K3Co(CN)6 (P21/c): calculated and measured properties

Volume
- calculated, r²SCAN: 17.95 Å³/atom
- experiment: 18.50 Å³/atom (diffraction)

Density
- calculated, r²SCAN: 1.92 g/cm³
- experiment: 1.906 g/cm³ (monoclinic)
- experiment: 1.9 g/cm³
- experiment: 1.91 g/cm³ (298 K)